DFT results

Formula  Space group  Method  Remark  Result  expt.
NdCrAsO  P4/nmm  DFT-r2SCAN  4f moments left out  largest atomic moment 3.03 μB; magnetisation 0.00 T; size of the spin polarisation at Fermi level 0.0 %; lead of parallel spins over the best other order -150 meV per magnetic atom  -
Y$_2$Mn$_2$O$_3$Se$_2$  I4/mmm  DFT-r2SCAN  -  largest atomic moment 3.78 μB; magnetisation 0.00 T; lead of parallel spins over the best other order -248.8 meV per magnetic atom  -
RbFe$_2$F$_6$  P4$_2$/mmc  r²SCAN+U  -  largest atomic moment 4.06 μB; magnetisation 0.00 T; lead of parallel spins over the best other order -79 meV per magnetic atom  -
Heusler Pd$_2$MnAl  -  DFT-r2SCAN  the magnetic order is undecided  largest atomic moment 4.07 μB; magnetisation 0.88 T; size of the spin polarisation at Fermi level 19 %; lead of parallel spins over the best other order 1 meV per magnetic atom  Pd2MnAl (cubic, Pm-3m): ordered moment = 4.4 μB (for Mn, 4.2 K)
L21 Co$_2$TiSi  -  DFT-r2SCAN  -  largest atomic moment 1.17 μB; magnetisation 0.50 T; size of the spin polarisation at Fermi level 100 %; lead of parallel spins over the best other order 144 meV per magnetic atom  net moment = 0.49 μB/atom (at 5 K, by SQUID magnetometry, on a polycrystal)
Mn$_4$PCl$_5$  I4$_1$/amd  r²SCAN+U  -  largest atomic moment 4.45 μB; magnetisation 0.00 T; lead of parallel spins over the best other order -41 meV per magnetic atom  -
LaMnRuO$_6$  P312  DFT-r2SCAN  -  largest atomic moment 2.45 μB; magnetisation 0.00 T; lead of parallel spins over the best other order -75.9 meV per magnetic atom  -
BaCoO$_2$  I$\bar{4}$2d  DFT-r2SCAN  -  largest atomic moment 2.33 μB; magnetisation 0.00 T; lead of parallel spins over the best other order -29 meV per magnetic atom  -
CuMnCl$_4$  I$\bar{4}$m2  r²SCAN+U  the magnetic order is undecided  largest atomic moment 4.45 μB; magnetisation 0.35 T; size of the spin polarisation at Fermi level 100 %; lead of parallel spins over the best other order -6 meV per magnetic atom  -
MnO  Pm$\bar{3}$n  r²SCAN+U  -  largest atomic moment 4.03 μB; magnetisation 0.00 T; lead of parallel spins over the best other order -113 meV per magnetic atom  MnO (rock-salt, Fm-3m): ordered moment = 4.7 μB (for Mn)
Co$_3$Si  P6$_3$/mmc  DFT-r2SCAN  -  largest atomic moment 1.43 μB; magnetisation 1.09 T; size of the spin polarisation at Fermi level 28 %; lead of parallel spins over the best other order 15 meV per magnetic atom  -
Be$_4$Co$_3$S$_7$  R3m  DFT-r2SCAN  -  largest atomic moment 2.12 μB; magnetisation 0.00 T; lead of parallel spins over the best other order -167 meV per magnetic atom  -
MnFe6PtN2  P4/mmm  DFT-PBE  -  largest atomic moment 2.95 μB; magnetisation 1.91 T; size of the spin polarisation at Fermi level 20 %; lead of parallel spins over the best other order 4 meV per magnetic atom  -
FeF3  Fd-3m  r²SCAN+U  -  largest atomic moment 4.10 μB; magnetisation 0.00 T; lead of parallel spins over the best other order -84 meV per magnetic atom  ordered moment = 3.32 μB (for Fe, by neutron scattering); FeF3 (R-3c): saturation magnetisation = 0.004 T (300 K)
LaMn$_2$Si$_2$  I4/mmm  DFT-r2SCAN  -  largest atomic moment 3.53 μB; magnetisation 0.00 T; size of the spin polarisation at Fermi level 0.0 %; lead of parallel spins over the best other order -127 meV per magnetic atom  ordered moment = 2.74 μB (for Mn, 4.2 K, neutron powder diffraction), net moment = 0.688 μB/atom (give or take 0.08, the ferromagnetic component of a canted order, at 3 K, by neutron diffraction, on a powder)
CmNiSnH$_2$  P6$_3$/mmc  DFT-r2SCAN  the magnetic order is undecided  largest atomic moment 6.58 μB; magnetisation 0.00 T; size of the spin polarisation at Fermi level 0.0 %; lead of parallel spins over the best other order -1 meV per magnetic atom  -
CsFe$_2$PTe  I4mm  DFT-r2SCAN  -  largest atomic moment 2.91 μB; magnetisation 0.00 T; lead of parallel spins over the best other order -273.4 meV per magnetic atom  -
MnNiSn  Cmcm  DFT-r2SCAN  -  largest atomic moment 3.89 μB; magnetisation 0.00 T; size of the spin polarisation at Fermi level 0.0 %; lead of parallel spins over the best other order -31 meV per magnetic atom  -
Mn2Co13Be3Si2  I4/mmm  DFT-r2SCAN  -  largest atomic moment 3.06 μB; magnetisation 1.40 T; size of the spin polarisation at Fermi level 31 %; lead of parallel spins over the best other order 82 meV per magnetic atom  -
tetragonal LiMn$_2$O$_4$  -  DFT-r2SCAN  -  largest atomic moment 2.83 μB; magnetisation 0.00 T; size of the spin polarisation at Fermi level 0.0 %; lead of parallel spins over the best other order -42 meV per magnetic atom  -
Heusler TiMnCo$_2$  Fm$\bar{3}$m  DFT-r2SCAN  -  largest atomic moment 3.35 μB; magnetisation 1.17 T; size of the spin polarisation at Fermi level 84 %; lead of parallel spins over the best other order 122 meV per magnetic atom  -
CsFe$_2$AsS  I4mm  DFT-r2SCAN  -  largest atomic moment 2.93 μB; magnetisation 0.00 T; lead of parallel spins over the best other order -288 meV per magnetic atom  -
Nd$_2$CrO$_4$  I4/mmm  DFT-r2SCAN  4f moments left out  largest atomic moment 2.85 μB; magnetisation 0.00 T; lead of parallel spins over the best other order -125 meV per magnetic atom  -
EuFe$_2$As$_2$  I4/mmm  DFT-r2SCAN  -  largest atomic moment 6.83 μB; magnetisation 0.00 T; size of the spin polarisation at Fermi level 0.0 %; lead of parallel spins over the best other order -59 meV per magnetic atom  ordered moment = 6.8 μB (for Eu, in the orthorhombic phase that it takes on cooling); EuFe2As2 (Fmmm): saturation moment per atom = 1.4 μB (in a saturating field, along c, 2 K, SQUID magnetometry)